First-principles data

We ran vdW-DF-cx on monoclinic Mg3Te2S in Cc (under 1 GPa pressure) and found that its atomic volume is 29.5 Å^3/atom.

When CsCl-type ScIr is calculated with GGA-PBEsol, the calculated energy gap is 0.00 eV.

We ran DFT-LDA on trigonal BaLaCu2As2 in P-3m1 and found that its electronic density of states near the Fermi level (within about 0.2 eV) is 0.607 states/eV per atom.

When alpha′-Ag3In in Pm-3m is calculated with r2SCAN+SOC, the atomic volume is 18.4 Å^3/atom. As measured, it has a volume of 17.79 Å³/atom (diffraction).

When trigonal Ta4CN in P-3m1 is calculated with BEEF-vdW (remark: without LO-TO splitting), the highest optical phonon frequency at Γ is 641 cm^-1.

We ran WC on Ti4Ru3Ag in Pmmm (on the lattice of Ti4Ru3Cu) and found that its calculated energy gap is 0.00 eV.

When trigonal Ba2ZnH6 in P-3m1 is calculated with GGA-PBEsol, the single-crystal elastic constant C13 is 20.42 GPa, the single-crystal elastic constant C33 is 78.85 GPa, the single-crystal elastic constant C44 is 31.45 GPa, the Poisson's ratio (Hill) is 0.197, the isotropic aggregate V_P is 4.286 km s⁻¹ and the polycrystalline shear wave velocity is 2.634 km s⁻¹.

We ran HSE on tetragonal Ca3In2O6 in I4/mmm (under 6 GPa pressure) and found that its calculated smallest valence-to-conduction band gap at the same k-point is 3.558 eV.

We ran PET-OMat-S+D3(BJ) (machine-learned potential) on Sn3Pt2S8Se2 in P3m1 (-1.5% uniaxial strain along [11-20], other dimensions held) and found that its strain energy is 2.151 meV atom⁻¹ and its uniaxial stress (tension positive) is -2.275 GPa.

We ran GGA-PBEsol on tetragonal K2Ca2AsP in P-4m2 and found that its static dielectric constant ε_0 is 10.6.

When tetragonal Al6P2As3Sb in P-4m2 is calculated with HSE (remark: doubtful), the harmonic average of the effective mass of holes over crystal directions is 0.413 m0.

We ran HSE on tetragonal Cs2LiOCl in P4/mmm and found that its calculated smallest valence-to-conduction band gap at the same k-point is 3.473 eV.

We ran r2SCAN+SOC on tetragonal AlSi5Mo2Ru4 in I4/mmm and found that its ΔE_f is -0.49 eV/atom.

When monoclinic Rh2As2SeS in P21 is calculated with DFT-LDA (remark: doubtful: it includes the strain energy of another functional's geometry), the ΔE_f is -0.68 eV/atom.

When trigonal Li2BaSrAs2 in P-3m1 is calculated with N12, the lowest q = 0 optical phonon frequency ν_opt (minus sign if imaginary) is 68.53 cm^-1.

When monoclinic SnPtS2Se2 in C2/m is calculated with vdW-DF3-opt2, the calculated smallest valence-to-conduction band gap at the same k-point is 0.946 eV.

When triclinic LuMoO4Br in P-1 is calculated with HSE, the unit-cell parameter a is 5.961 Å, the cell length b is 6.569 Å, the lattice parameter c is 6.942 Å, the mass density is 5.667 g/cm3, the nearest-neighbor distance averaged over all atoms is 1.977 Å and the shortest bond length from O to its first coordination sphere is 1.736 Å.

When hexagonal Hf2Zr3VN6 in P-62m is calculated with HSE, the calculated energy gap is 0.00 eV.

When orthorhombic Ca2RhCuGa in Imm2 (under 1 GPa pressure) is calculated with r2SCAN+SOC, the atomic volume is 20.2 Å^3/atom.

When NiAs-type magnesium selenide is calculated with vdW-DF-C09, the calculated smallest valence-to-conduction band gap at the same k-point is 2.438 eV. When MgSe (zinc blende, F-43m) is measured, the band gap is 4.05 eV (300 K).

We ran PBEsol+DMFT on monoclinic FeNi2Te4 in C2/m (biaxially strained by +1% in the (001) plane) and found that its calculated energy gap is 0.00 eV.

When trigonal In3Al3P5Sb in P3m1 is calculated with r²SCAN, the electronic density of states near the Fermi level (within about 0.4 eV) is 0.068 states/eV per atom.

When 2-manganese tetraphosphide (biaxially strained by +1% in the (010) plane) is calculated with mBJ, the calculated energy gap is 0.88 eV. In experiments on unstrained MnP4 (monoclinic 8-layer (8L), C2/c), the band gap is 0.28 eV (single crystal, thermal gap, twice the resistivity activation energy, resistivity vs temperature).

When cubic antiperovskite Ca3GeO in Pm-3m ([001] axis strained uniaxially by +0.75%) is calculated with BEEF-vdW, the strain energy is 0.356 meV atom⁻¹ and the uniaxial stress (tension positive) is 0.777 GPa.

When Mg5S4Te in I-4m2 is calculated with r2SCAN+D3(BJ)-ATM (remark: without LO-TO splitting), the highest optical phonon frequency at Γ is 394 cm^-1.

When tetragonal Mg3Sc4Cu in P4/mmm is calculated with SevenNet-0 (machine-learned potential) (remark: doubtful: it relaxed to a cell whose proportions differ from the given one's by over 8%), the lowest q = 0 optical phonon frequency ν_opt (minus sign if imaginary) is 59.30 cm^-1.

When trigonal K2LiIrH6 in P-3m1 is calculated with LDA+SOC, the lowest q = 0 optical phonon frequency ν_opt (minus sign if imaginary) is 82.01 cm^-1.

We ran PET-OMat-S (machine-learned potential) on orthorhombic NbCrCo in Imma and found that its lowest q = 0 optical phonon frequency ν_opt (minus sign if imaginary) is 116.4 cm^-1.

When hexagonal Li2Be2PAs in P-6m2 is calculated with GGA-PBEsol, the harmonic average of the effective mass of holes over crystal directions is 0.379 m0, the polycrystalline shear modulus in the Voigt-Reuss-Hill approximation is 42.05 GPa, the Hill-averaged Young's modulus is 100.4 GPa, the single-crystal elastic constant C11 is 205.1 GPa and the single-crystal elastic constant C12 is 53.41 GPa.

We ran rev-vdW-DF2 on orthorhombic MoGeSi in Cmmm and found that its atomic volume is 14.7 Å^3/atom.

We ran AM05 on reidite (zirconium silicate) in I41/a (remark: doubtful: it includes the strain energy of another functional's geometry) and found that its ΔE_f is -3.06 eV/atom. Experimentally, ZrSiO4 (phase not stated) has a formation enthalpy of -2033.4 kJ/mol (298 K).

When ScZrP2 in R-3m is calculated with MACE-MPA-0 (machine-learned potential), the single-crystal elastic constant C44 is 102.3 GPa, the Poisson's ratio (Hill) is 0.199, the isotropic aggregate V_P is 6.983 km s⁻¹, the polycrystalline shear wave velocity is 4.283 km s⁻¹ and the elastic-constant Debye temperature T_D is 533.8 K.